Simulation summary

HSE06@PBE gives CaCN2 [R-3m] (at 10 GPa) a theoretical minimum direct energy gap of 5.630 eV.
B3LYP predicts that half-Heusler TiCoSb (at p = 2 GPa) has a theoretical bandgap of 2.01 eV.
optB88-vdW gives TiAgAl2 [P3m1] a volume of 16.8 A^3/atom.
HSE06@PBE gives Ca3PCl3 [Pm-3m] a theoretical bandgap of 2.87 eV.
In the lab, CdTe (zincblende, F-43m) shows a bulk modulus of 42 GPa (powder, high-pressure XRD). PBEsol predicts that zinc blende CdTe (+0.5% isotropic strain within the (001) plane) has a K0 of 41 GPa.
PBEsol gives GaBPSb [P3m1, trigonal] (-3% [0001] uniaxial strain) a K0 of 102 GPa.
PBEsol predicts that TiWMoNi [F-43m, cubic] has a volume of 14.3 A^3/atom.
When Lu (P63/mmc) at ambient pressure is measured, the C44 is 26.79 GPa (single crystal, ultrasonic), the Poisson's ratio is 0.27, the longitudinal speed of sound is 2.765 km/s (293 K) and the transverse speed of sound is 1.574 km/s (293 K). When Lu (hcp, P63/mmc) at ambient pressure is measured, the C13 is 28 GPa (single crystal, 300 K, adiabatic) and the C33 is 80.86 GPa (single crystal, 300 K). PBEsol gives hexagonal close-packed Lu (at p = 1 GPa) a single-crystal elastic constant C13 of 26.49 GPa, a single-crystal elastic constant C33 of 108.2 GPa, a single-crystal elastic constant C44 of 35.78 GPa, a VRH Poisson's ratio of 0.222, a longitudinal acoustic velocity (polycrystalline average) of 3.107 km s⁻¹ and an isotropic aggregate VS of 1.857 km s⁻¹.
GW (G0W0@PBE) predicts that YSeH [P-6m2, hexagonal] (+1.6% [11-20] uniaxial strain) has a theoretical minimum direct energy gap of 2.869 eV.
PET-OMAD-S+D3(BJ) (machine-learned potential) predicts that CaZn2As2 [P-3m1, trigonal] (at p = 4 GPa) has a lattice thermal conductivity (κxx + κyy + κzz)/3 at 300 K of 6.849 W/m·K, a κL (⊥ c, 300 K) of 7.594 W/m·K, a lattice contribution to the c-axis thermal conductivity at 300 K of 5.358 W/m·K and an average κL at 300 K (isotopically pure) of 6.940 W/m·K.
PBEsol gives ordered Mg0.25Zn0.75O [Pm-3m, cubic] a formation energy per atom of -1.72 eV/atom.
LDA gives LiRuGa2 [Fm-3m] a theoretical bandgap of 0.00 eV.
PET-OMat-S+D3(BJ) (machine-learned potential) predicts that Ga2AlP2N [Cm, monoclinic] has a lowest zone-center optical phonon frequency (negative if imaginary) of 111.7 cm^-1, a lattice thermal conductivity (κxx + κyy + κzz)/3 at 300 K of 29.66 W/m·K and an average κL at 300 K (isotopically pure) of 30.34 W/m·K.
Measurements on InN (P63mc) find a band gap of 0.7 eV (photoluminescence). PBE0 predicts that w-InN has a theoretical minimum direct energy gap of 1.354 eV.
AM05 predicts that ordered Zn0.5Cd0.5S [P-4m2, tetragonal] has a mixing energy relative to ZnS and CdS in the F-43m structure of 17.09 meV atom⁻¹.
When Ti2CS (MAX phase, P63/mmc) at ambient pressure is measured, the resistivity is 52 μΩ cm (300 K, residual resistivity ratio 2.3). PBEsol gives Ti2CS [P63/mmc, hexagonal] (at p = 2.5 GPa) a phonon contribution to the basal-plane electrical resistivity at 300 K of 13.24 μΩ-cm, a ρph(300 K) along c of 16.01 μΩ-cm, an electron-phonon interaction constant lambda of 0.112 and an electron mean free path at 300 K of 21.35 nm.